Computed values

| crystal | space group | system | measured | theory | remark | result |
|---|---|---|---|---|---|---|
| Ge2SbGaTe5 | No. 156 | (0001) in-plane biaxial strain of -0.8% | - | DFT (PBE) | - | near-Fermi-level density of states (DOS, window half-width ≈ 0.2 eV) 0.296 states/eV per atom |
| Si2CGe | No. 25 | - | - | DFT (PBEsol) | - | near-Fermi-level density of states (DOS, window half-width ≈ 0.2 eV) 0.127 states/eV per atom |
| Hf2S | No. 194 | at 12 GPa | - | DFT-LDA | doubtful: the average over energy may be far from the value at the Fermi level itself, and can even change the other way | near-Fermi-level density of states (DOS, window half-width ≈ 0.2 eV) 0.412 states/eV per atom |
| TiHfCN | No. 123 | - | - | DFT (PBE) | - | near-Fermi-level density of states (DOS, window half-width ≈ 0.2 eV) 0.281 states/eV per atom; average Fermi velocity 6.895 10⁵ m/s; Hill shear modulus 190.1 GPa; E_Hill 457.8 GPa; elastic stiffness constant C11 529.1 GPa; elastic stiffness constant C12 160.2 GPa |
| SrNi2ZrO6 | No. 123 | at 12 GPa | - | DFT (PBEsol) | - | near-Fermi-level density of states (DOS, window half-width ≈ 0.2 eV) 0.245 states/eV per atom |
| AlCu | R-3m | - | - | SCAN | - | near-Fermi-level density of states (DOS, window half-width ≈ 0.2 eV) 0.316 states/eV per atom; average Fermi velocity 9.459 10⁵ m/s |
| zinc-blende GaBi | F-43m | +0.5% uniaxial strain along [110] | - | rSCAN | - | near-Fermi-level density of states (DOS, window half-width ≈ 0.2 eV) 0.062 states/eV per atom |
| PtNiGeSi | P21/m | +3% uniaxial strain along [010] | - | revTPSS | - | near-Fermi-level density of states (DOS, window half-width ≈ 0.2 eV) 0.377 states/eV per atom |
| CoNi3Ge2Si2 | Pm | - | - | SCAN | - | near-Fermi-level density of states (DOS, window half-width ≈ 0.2 eV) 0.281 states/eV per atom |
| HfZrNb2Se8 | - | two-dimensional crystal, using the HfZrTi2Se8 cell parameters | - | DFT-LDA | - | near-Fermi-level density of states (DOS, window half-width ≈ 0.2 eV) 0.445 states/eV per atom |
| Pd6Ge2Si | No. 189 | +3.6% (0001) biaxial strain, out-of-plane dimension fixed | - | DFT (PBE) | - | near-Fermi-level density of states (DOS, window half-width ≈ 0.2 eV) 0.276 states/eV per atom; average in-plane stress (tensile positive) 10.60 GPa |
| tetragonal Fe2B | No. 140 | - | ordered moment = 1.9 μB (tetragonal CuAl2-type, for Fe) | DFT (PBE) | - | near-Fermi-level density of states (DOS, window half-width ≈ 0.2 eV) 0.754 states/eV per atom; electron spin polarization in an energy window around EF -19.58 %; largest local spin magnetic moment μ_spin 1.873 μB |
| Pd2Au3Ag | C2/m | - | - | DFT (PBEsol) | - | near-Fermi-level density of states (DOS, window half-width ≈ 0.2 eV) 0.341 states/eV per atom |
| Mn2SbBr | R3m | on the lattice of Mn2AsBr | - | rev-vdW-DF2 | - | near-Fermi-level density of states (DOS, window half-width ≈ 0.2 eV) 0.556 states/eV per atom; average Fermi velocity 2.371 10⁵ m/s; largest local spin magnetic moment μ_spin 2.939 μB |
| TiS2 | No. 164 | (0001) in-plane biaxial strain of +1.5% | - | GFN1-xTB (tight binding) | doubtful: it relaxed to a cell whose proportions differ from the given one's by over 8% | near-Fermi-level density of states (DOS, window half-width ≈ 0.2 eV) 0.416 states/eV per atom; average Fermi velocity 0.983 10⁵ m/s; E_strained − E_unstrained 3.233 meV atom⁻¹; average in-plane stress (tensile positive) 1.776 GPa |
| BaGa5 | No. 191 | - | - | r2SCAN meta-GGA | - | near-Fermi-level density of states (DOS, window half-width ≈ 0.2 eV) 0.422 states/eV per atom |
| Ta2Nb4C3 | No. 164 | uniaxial strain ∥ [1-100]: +1.5% | - | DFT (PBE) | doubtful | near-Fermi-level density of states (DOS, window half-width ≈ 0.2 eV) 0.348 states/eV per atom |
| Cu2Te | Fm-3m | at 9 GPa | - | DFT-LDA | - | near-Fermi-level density of states (DOS, window half-width ≈ 0.2 eV) 0.052 states/eV per atom |
| TiNiSi4 | Amm2 | at 4 GPa | - | WC | - | near-Fermi-level density of states (DOS, window half-width ≈ 0.2 eV) 0.572 states/eV per atom |
| TaWS3Se | P3m1 | -0.5% biaxial strain in the (0001) plane | - | PBE+D3(BJ) | - | near-Fermi-level density of states (DOS, window half-width ≈ 0.2 eV) 0.405 states/eV per atom; E_strained − E_unstrained 0.818 meV atom⁻¹; average in-plane stress (tensile positive) -1.320 GPa |
| GeGa2Te4 | No. 119 | using the GeSb2Te4 cell parameters | - | DFT (PBEsol) | - | near-Fermi-level density of states (DOS, window half-width ≈ 0.2 eV) 0.642 states/eV per atom |
| Ta2Si | I4/mcm | - | - | DFT (PBE) | - | near-Fermi-level density of states (DOS, window half-width ≈ 0.2 eV) 0.554 states/eV per atom |
| FePtPdNi | No. 47 | uniaxial strain ∥ [001]: -2% | - | DFT (PBE) | - | near-Fermi-level density of states (DOS, window half-width ≈ 0.2 eV) 0.848 states/eV per atom; average Fermi velocity 3.013 10⁵ m/s; electron spin polarization in an energy window around EF -56.86 %; largest local spin magnetic moment μ_spin 3.146 μB; E_strained − E_unstrained 2.895 meV atom⁻¹; σ (uniaxial, tension positive) -3.212 GPa |
| TaNbNi2Al4 | No. 8 | at 7.5 GPa | - | DFT (PBEsol) | - | near-Fermi-level density of states (DOS, window half-width ≈ 0.2 eV) 0.748 states/eV per atom |